First-principles data

We ran r2SCAN on the (111) face of cubic Al3Cu [Pm-3m] (9.0 Å film) and found that its calculated energy gap is 0.0 eV.
When ZnCd7S4Se3Te [Pm] is calculated with PET-OMAD-S (machine-learned potential), the B0 is 55 GPa.
We ran r2SCAN on a neutral Al vacancy (next to 6 Al, 2 Rh and 6 Ru) in Ru2RhNiAl4 [Pmm2] (32-atom cell, from the pure elements) and found that its E_f is 4.5 eV.
We ran PBE on orthorhombic copper indium diselenide [Pmn21] and found that its ΔHf is -0.4 eV per atom. Experiment gives CuInSe2 (I-42d) a formation enthalpy of -200 kJ/mol.
We ran PBE on a germanium-on-antimony substitution (Ge_Sb) (6-fold site) in a sheet of antimony(III) selenide (6.25% Ge) and found that its height difference Δz between the highest and lowest atoms is 6.051 Å, its average nearest-neighbor distance at the 6-coordinate dopant site is 2.773 Å and its relative change in area per atom is -3.603 %.
We ran r2SCAN on Au substituting for Zn in Cd3ZnS2Te2 [Cmm2] (1 in 4) and found that its cell parameter a is 8.598 Å, its cell length b is 8.665 Å, its c is 6.116 Å, its average nearest-neighbor distance at the 4-coordinate dopant site is 2.631 Å and its change in average atomic volume is 0.421 %.
When tetragonal InZn3Se3S [P4/mmm] is calculated with PBEsol, the B0 is 80 GPa.
We ran r2SCAN on the (110) face of tetragonal MgPb2SeTe2 [I4mm] (9.4 Å film) and found that its average nearest-neighbor distance is 2.898 Å, its film thickness measured between the outermost atomic centers is 6.521 Å and its minimum distance between any two atoms is 2.676 Å.
When a neutral vacant hafnium site (Va_Hf) (site 2 of 2) in monoclinic NbTa3Hf2C6 [Pm] (24-atom cell, from the pure elements) is calculated with SevenNet-0 (machine-learned potential), the E_f is 5.1 eV.
When ilmenite LN is calculated with PBEsol, the ΔHf is -2.7 eV per atom. In the lab, LiNbO3 (hexagonal, R3c) shows a formation enthalpy of -1365.2 kJ/mol (298 K).
When the (110) face of zinc-blende aluminum nitride (6.2 Å film) is calculated with PBEsol, the electron affinity χ is 3.3 eV. When AlN (phase not stated) is measured, the electron affinity is 1.9 eV (clean surface, approximate).
When Cs substituting for Rb in RbBi2 [Fd-3m] (1 in 8) is calculated with PBE, the substitutional energy is 0.0 eV.
We ran EAM (force field) on the (001) surface of Cu5Al [P2/m] (12.6 Å film) and found that its γ_surf is 1.3 J/m^2.
We ran PBE on the (010) face of orthorhombic MoWGe2Si2 [Amm2] (4.6 Å film) and found that its γ_surf is 1.8 J/m^2.
We ran PBEsol on the (111) face of L12 ZnPt3 (6.7 Å film) and found that its E_vac − EF is 5.3 eV.
When a neutral aluminum-on-scandium antisite defect (Al_Sc) (site 1 of 2) in monoclinic Al2Sc3N5 [C2/m] (30-atom cell, from the pure elements) is calculated with LDA (remark: doubtful: it includes the strain energy of another functional's geometry), the E_f is 1.8 eV.
We ran PBE on the (110) surface of CsCl-type RuSi [Pm-3m] (12.3 Å film) and found that its calculated energy gap is 0.0 eV. When bulk RuSi (P213) is measured, the band gap is 0.31 eV (activated resistivity).
When Bi3SbS2Se4 [Cm] is calculated with r2SCAN+D3(BJ), the ΔHf is -0.4 eV per atom.
We ran PET-OMat-S (machine-learned potential) on the (100) face of tetragonal AlGa2PAs2 [I-4m2] (5.9 Å film) and found that its γ_surf is 0.7 J/m^2.
When Sb substituting for Ge (site 1 of 4) in PbSi4CGe4 [Imm2] (5% Sb) is calculated with PBE, the DOS within ~0.4 eV of EF is 0.204 states/eV per atom.
We ran MACE-MPA-0 (machine-learned potential) on a silver-on-copper substitution (Ag_Cu) in tetragonal copper dialuminide [I4/mmm] (1 in 9) (remark: doubtful: it includes the strain energy of another functional's geometry) and found that its substitutional energy is 0.5 eV.
When a zirconium-on-hafnium substitution (Zr_Hf) in MgCu2-type Mo2Hf (1 in 8) is calculated with PBEsol, the cell parameter a is 7.494 Å, the average nearest-neighbor distance at the 16-coordinate dopant site is 3.146 Å and the change in average atomic volume is 0.221 %.
We ran r2SCAN on the (100) face of tetragonal Al4GaP5 [I-4] (4.4 Å film) (remark: doubtful: it includes the strain energy of another functional's geometry) and found that its γ_surf is 1.3 J/m^2.
When monoclinic zirconium triselenide [P21/m] is calculated with LDA, the DOS within ~0.2 eV of EF is 0.120 states/eV per atom.
When a neutral W vacancy (site 2 of 2) in a sheet of W2MoS6 (27-atom cell, from the pure elements) is calculated with PBE, the E_f is 6.8 eV.
When the (110) face of aluminum antimonide (13.1 Å film) is calculated with r2SCAN, the VBM depth below vacuum is 5.1 eV. Experimentally, it has an ionisation energy of 5.22 eV (single crystal, (110) face, 2e+17 carriers per cm³, 300 K, p-type, photoemission threshold).
We ran PBE on the (001) surface of HfTiO4 [C2/m] (6.5 Å film) and found that its electron affinity χ is 3.3 eV.
When the (001) surface of MgO [Fm-3m] (10.5 Å film) is calculated with PBEsol, the calculated direct band gap is 3.662 eV. As measured, bulk MgO (rock-salt, Fm-3m) has a band gap of 7.8 eV (approximate).
We ran vdW-DF on a silicon-on-bismuth substitution (Si_Bi) (4-fold site) in orthorhombic Bi2CaO4 [Imma] (1 in 8) and found that its calculated largest Eg near the Fermi energy is 1.857 eV and its calculated highest occupied to lowest unoccupied eigenvalue gap is 0.000 eV.
When a neutral Hg vacancy (site 1 of 2) in CdHg5Te6 [P31m] (36-atom cell, from the pure elements) is calculated with PBEsol, the E_f is 1.5 eV.
We ran SevenNet-0 (machine-learned potential) on a neutral cadmium-on-gallium antisite defect (Cd_Ga) in spinel cadmium gallate (28-atom cell, from the pure elements) and found that its E_f is 3.1 eV.
We ran PBE on triclinic In3Al5O12 [P1] and found that its electron effective mass is 0.29 m_0.